Calculated properties

With DFT (PBEsol), we obtain for Ta₇Ni [Im-3m] a volume of 16.7 Å3/atom. Calculations on 2H-InAgO₂ [P6₃/mmc] with r2SCAN meta-GGA yield a volume of 14.8 Å3/atom. Measurements on InAgO2 (R-3m) find a volume of 14.63 Å³/atom (diffraction). With r2SCAN meta-GGA, we obtain for Y₂CoNi [P4/mmm] a volume of 19.3 Å3/atom. Calculations on Pb₂RuTaO₆ [P4/mmm] with WC yield a volume of 12.7 Å3/atom. Calculations on Cs2BaClI3 [Immm] with r2SCAN meta-GGA yield a volume of 56.3 Å3/atom. With HSE06 hybrid DFT, we obtain for BaPd₂Cd [Pmmn] a volume of 25.9 Å3/atom. With DFT (PBEsol), we obtain for Mg4Sc6HfZr [I4/mmm] (+2% biaxial strain in the (001) plane) a volume of 23.1 Å3/atom. With DFT (PBEsol), we obtain for Hf₂Ir₂Co₂GaAl [P-4m2] a volume of 14.5 Å3/atom.